crystal; symmetry; system; theory; remark; result; measured
orthorhombic In4AsSb3; Pmm2; neutral H at an interstitial site (H_i), 32-site supercell; optPBE-vdW; -; computed electronic gap between occupied and empty levels 0.000 eV; -
Ti5C4O; Immm; -; PBEsol+DMFT; -; "largest screened d-shell local moment in the paramagnetic phase 0.041 μ_B; largest instantaneous d-shell magnetic moment 1.508 μ_B; quasiparticle mass enhancement 1/Z 1.113"; -
Ti5CuAl4; P4/mmm; neutral Al vacancy (site 1 of 2), 40-atom cell; r2SCAN; -; "average displacement of first-nearest-neighbor atoms away from the defect site -0.011 Å; max. displacement of host atoms 0.057 Å"; -
monoclinic In2HfSiO7; Cm; -; HSE06; -; computed min. direct gap 4.456 eV; -
PtGeTe; P213; (001) surface, 9.4 Å film; HSE06; -; computed E_g 0.29 eV; -
TiPt4; -; (001)-oriented film, thickness t ≈ 14 Å (ordered-cell indices); HSE06; -; N(E) within ~0.2 eV of E_F 0.519 states/eV per atom; -
orthorhombic Ag2O3 (silver sesquioxide); Fdd2; (110) slab, d_slab = 12.1 Å; HSE06; -; computed E_g 0.90 eV; -
trigonal SrCa2N2; P-3m1; P incorporated on the N sublattice (P_N), 1/12 substitution; GW (G0W0@r2SCAN); -; "computed width of the largest electronic gap close to E_F 2.444 eV; computed electronic gap between occupied and empty levels 2.444 eV"; -
tetragonal Ca5Au4In (101) surface; P4/mmm; d_slab = 10.5 Å; PBEsol; -; N(E) within ~0.2 eV of E_F 0.672 states/eV per atom; -
Sc2NiPtPd2ZnCd; I212121; -; r2SCAN; -; volume per atom 15.9 A^3/atom; -
infinite-layer SrCuO2; -; Sc incorporated on the Sr sublattice (Sc_Sr), 1/8 substitution; SevenNet-l3i5 (machine-learned potential); -; substitution energy -1.67 eV; -
rhombohedral Hf2PSe2; R-3m; -; HSE06+D3(BJ); -; N(E) within ~0.4 eV of E_F 0.237 states/eV per atom; -
rhombohedral Ti4Rh3; R-3; neutral Ti vacancy (V_Ti) (next to 8 Ti), 28-site supercell; r2SCAN; -; N(E) within ~0.4 eV of E_F 1.110 states/eV per atom; -
Ti2Ru3Ir3Al4; Imm2; -; r2SCAN; -; N(E) within ~0.4 eV of E_F 0.248 states/eV per atom; -
Cs2ScAgF6; Fm-3m; (110) surface, 12.6 Å film; HSE06; -; E_vac − E_VBM 7.52 eV; -
tetragonal Au9CuIn2; P4/mmm; Ag incorporated on the Au sublattice (Ag_Au) (site 4 of 4), 1/18 substitution; PBEsol; -; N(E) within ~0.4 eV of E_F 0.320 states/eV per atom; -
tetragonal TaPd8 (100) surface; I4/mmm; d_slab = 12.4 Å; r2SCAN; -; surface energy 1.94 J m⁻²; -
rhombohedral PtAu8Ag6; R-3; -; PBEsol; -; ΔE_f 0.02 eV atom⁻¹; -
triclinic NaBH3; P-1; -; r2SCAN+D3(BJ); -; hole conductivity effective mass (directional harmonic mean) 1.375 mₑ; -
orthorhombic Ta2O5 (tantalum(V) oxide); Cmmm; Mo incorporated on the Ta sublattice (Mo_Ta), 25% Mo doping; HSE06; doubtful; computed width of the largest electronic gap close to E_F 1.062 eV; undoped Ta2O5 (Amm2): band gap = 4.0 eV (powder, diffuse reflectance)
trigonal InGa4BP6; P3m1; -; r2SCAN; -; "lattice constant a 3.809 Å; cell parameter along the c axis 18.82 Å"; -
orthorhombic SrO2 (strontium dioxide); Pnma; -; r2SCAN; -; median optical excitation energy 10.10 eV; -
SrCuNiF6; C2; neutral Cu interstitial, 27-atom cell, from the pure elements; r2SCAN+rVV10; -; formation energy 1.69 eV; -
tetragonal SrRhGa3 (100) surface; I4mm; d_slab = 13.0 Å; PET-MAD-S 1.6 (machine-learned potential); -; surface energy 0.94 J m⁻²; -
tetragonal RhCo8; I4/mmm; -; SevenNet-0 (machine-learned potential); -; lowest optical-branch frequency at the BZ center (negative for an imaginary mode) 124.5 cm-1; -
Ag2RuBr6; -; neutral Ru vacancy in a sheet, 36-atom cell; PBEsol; doubtful: the moment doesn't fit the electron count, so bands are partly filled on this k-mesh; "total spin moment m_s of the cell 1.833 μ_B; largest atomic spin magnetic moment 0.649 μ_B"; -
orthorhombic Sc2GaAl2N5; Imm2; neutral Ga vacancy (V_Ga), 50-site supercell; HSE06; -; "computed width of the largest electronic gap close to E_F 0.940 eV; computed electronic gap between occupied and empty levels 0.794 eV; total spin moment m_s of the cell 3 μ_B; largest atomic spin magnetic moment 0.658 μ_B"; -
InAuZrTe3; P-1; Hg substituting for In, 1 in 6; PBEsol; -; computed electronic gap between occupied and empty levels 0.000 eV; -
TaSn2; I4/mcm; (101) surface, 4.3 Å film; rVV10; doubtful: the cells may differ in a second way, such as a distortion that only some of them made, so their differences needn't come from the stated change; N(E) within ~0.2 eV of E_F 0.780 states/eV per atom; -
In5Al3As8; R3m; Si substituting for As (site 3 of 8), 1 in 24; r2SCAN+D3(BJ); -; "computed width of the largest electronic gap close to E_F 0.667 eV; computed electronic gap between occupied and empty levels 0.000 eV"; -
K2NaCrF6; Fm-3m; (110) surface, 11.7 Å film; HSE06; -; net magnetic moment μ 0.30 μ_B/atom; -
SiWO5; C2/c; Ga substituting for Si, 1 in 4; r2SCAN; -; "lattice constant a 7.542 Å; lattice constant b 7.420 Å; cell parameter along the c axis 7.380 Å; average distance from the dopant site to its 4 nearest neighbors 1.808 Å; ΔV_atom/V_atom 1.948 %"; -